Calculations on Ca$_{3}$SiO$_{5}$ in No. 130 with r2SCAN yield a formation energy of -3.29 eV per atom. As measured, Ca3SiO5 (phase not stated) has a formation enthalpy of -2929.2 kJ/mol (single crystal, 298 K).

Calculations on Zn$_{3}$TeO$_{6}$ in No. 148 with G0W0 with spin-orbit coupling yield a calculated bandgap of 3.82 eV.

With r2SCAN+rVV10, we obtain for SnSiF$_{6}$ in No. 166 a net magnetization of 0.00 Bohr magnetons per atom.

Calculations on PbBi$_{6}$O$_{20}$P$_{4}$ in No. 2 with r2SCAN yield an average volume per atom of 13.8 Å^3/atom. Experimentally, it has a volume of 13.73 Å³/atom (diffraction).

Calculations on W$_{2}$TaNaN$_{4}$ in No. 166 with r2SCAN+rVV10 yield a B$_{0}$ of 255 GPa.

With PBEsol, we obtain for AgCuPtPdNa$_{2}$ in No. 2 a B$_{0}$ of 88 GPa.

With r2SCAN+D4, we obtain for Ho2Te3 in C2/m a B$_{0}$ of 26 GPa.

Calculations on Ni$_{7}$Ta$_{2}$Te in No. 107 with r2SCAN+rVV10 yield a formation energy of -0.30 eV per atom.